Computed values

NiAg in P6₃/mmc | LAK (remark: doubtful) | average DOS within approximately ±0.2 eV of the Fermi level 0.803 states/eV per atom | electron spin polarization in an energy window around EF -67.17 %
SrNiBi₄ in Pmma | DFT (PBE) | volume 29.7 Å³/atom
KScNb₂O₆ in P4/mmm | DFT (PBEsol) | c33 438.2 GPa | c44 8.80 GPa | Poisson's ratio from the Hill-averaged bulk and shear moduli 0.393
Mg₄SnS₃Te₂ in I4mm | DFT-LDA | calculated bandgap 0.00 eV
Nb2MoS4Se2, sheet | DFT (PBE) (remark: doubtful) | electron affinity (EA) 5.71 eV
LiNbO2 in P63/mmc, +1% biaxial strain in the (11-20) plane | GW (G0W0 from PBE) | calculated bandgap 2.34 eV
Zn₂SeTe in R3m, uniaxial strain ε = +3% along [0001] | SevenNet-0 (machine-learned potential) | strain energy per atom 4.622 meV per atom | stress along the uniaxial loading direction (positive for tension) 1.878 GPa
Hf₄Zr₃N₇ in R-3m | PET-OMAD-S (machine-learned potential) | bulk modulus K 254 GPa
NiCrO₄ in Pnma | SevenNet-0 (machine-learned potential) (remark: without LO-TO splitting) | highest optical phonon frequency at Γ 908 cm-1 [experiment: NiCrO4 (Cmcm): highest zone-centre phonon = 925 cm⁻¹ (powder, infrared absorption)]
SiGe in Imm2, uniaxial strain ε = -1.6% along [100] | DFT (PBEsol) | lattice parameter a 3.859 Å | b lattice parameter 3.926 Å | c-axis length 27.79 Å | ρ 3.972 g/cm3 | mean nearest-neighbour distance 2.380 Å | shortest Ge–neighbor distance in the first coordination shell 2.384 Å
calcite-type MgCO₃, +2% isotropic strain within the (0001) plane | DFT (PBE) | strain along the (0001) plane normal -1.413 %
Pd in Fm-3m | rSCAN | volume 14.9 Å³/atom [experiment: volume = 14.75 Å³/atom (diffraction)]
NbP in I4₁md, -0.5% isotropic strain within the (001) plane | DFT (PBEsol) | lattice parameter a 3.304 Å | c-axis length 11.36 Å | ρ 6.638 g/cm3 | mean nearest-neighbour distance 2.516 Å | shortest Nb–neighbor distance in the first coordination shell 2.516 Å | distance from Nb to its farthest first-shell neighbor 2.518 Å [experiment: unstrained NbP (β, I41md): density = 6.54 g/cm³ (X-ray); unstrained NbP (β, NbAs type, I41md): a = 3.334, c = 11.378 Å]
Ge3Si in R3m | Tersoff (force field) | lowest ω_opt(Γ) (< 0 if imaginary) 119.7 cm-1
Ba₂ZrTiO₆ in Amm2 | HSE06 hybrid DFT | calculated minimum direct band gap 4.627 eV
Ni in I4/mmm | DFT (PBEsol) | DOS at the Fermi level 1.291 states/eV per atom | average vF 3.458 10⁵ m/s | electron spin polarization in an energy window around EF -72.75 % | largest on-site spin moment 0.592 Bohr magnetons | energy relative to fcc 84.24 meV per atom [experiment: Ni (Fm-3m): ordered moment = 0.6 μB (for Ni, reduced to saturation at 0 K)]
In2Si2O7 in C2/m, +2.4% uniaxial strain along [100], other dimensions held | HSE06@PBE | calculated minimum direct band gap 4.537 eV
InAl₂P₃ in P3m1, -2.4% isotropic strain within the (0001) plane | DFT (PBE) | average electron effective mass 0.34 m₀
ZrW₂TiSi₄ in Pm, -0.75% isotropic strain within the (001) plane | DFT (PBEsol) | average DOS within approximately ±0.2 eV of the Fermi level 0.661 states/eV per atom
Sr₂CaF₆ in Immm, at 5 GPa | DFT (PBEsol) | average electron effective mass 0.52 m₀
Ti₃Hf₃Al₂C₄ in P-3m1 | PET-OMat-S (machine-learned potential) | lowest ω_opt(Γ) (< 0 if imaginary) 47.64 cm-1
NaMnHg₂F₇ in Imma | PBE+U | lattice parameter a 7.703 Å | b lattice parameter 7.795 Å | c-axis length 11.20 Å
MnFePtPd₉ in P3m1 | DFT (PBEsol) | average DOS within approximately ±0.4 eV of the Fermi level 1.049 states/eV per atom | electron spin polarization in an energy window around EF -14.93 % | largest on-site spin moment 3.887 Bohr magnetons
BiSbSeTe₂, 2D sheet, +4.5% in-plane uniaxial strain perpendicular to the shortest lattice vector | DFT (PBEsol) | average electron effective mass 0.09 m₀